formula & space group & method & atomic volume [Å³/atom] & observed \\
\hline
BaH$_{2}$SiP$_{4}$O$_{14}$ & #2 & r²SCAN & 11.7 & volume = 11.63 Å³/atom (diffraction) \\
Ba$_{3}$Tm$_{2}$UO$_{9}$ & #15 & r²SCAN & 16.0 & - \\
K4Zn4BiP3 & Cm & r²SCAN+rVV10 & 26.1 & - \\
YHBr & #166 & PBE & 22.6 & - \\
magnesium sulphide & #216 & r²SCAN & 22.8 & MgS (Fm-3m): volume = 17.61 Å³/atom (diffraction) \\
SnTa$_{2}$O$_{6}$ & #162 & HSE06 & 14.2 & SnTa2O6 (Cc): volume = 12.85 Å³/atom (diffraction) \\
LuZrRh$_{2}$ & #225 & r²SCAN & 18.1 & - \\
K$_{2}$PbBe$_{2}$F$_{8}$ & #166 & r²SCAN & 13.3 & volume = 13.55 Å³/atom (diffraction) \\
In2Se3 & R3m & r²SCAN+rVV10 & 27.3 & volume = 27.25 Å³/atom (diffraction) \\
Mg$_{2}$PtGa & #216 & r²SCAN & 16.0 & - \\
RuRhP$_{2}$ & #11 & r²SCAN & 13.8 & - \\
bismuth(III) oxide & #164 & r²SCAN & 15.4 & Bi2O3 (P-421c): volume = 16.91 Å³/atom (diffraction) \\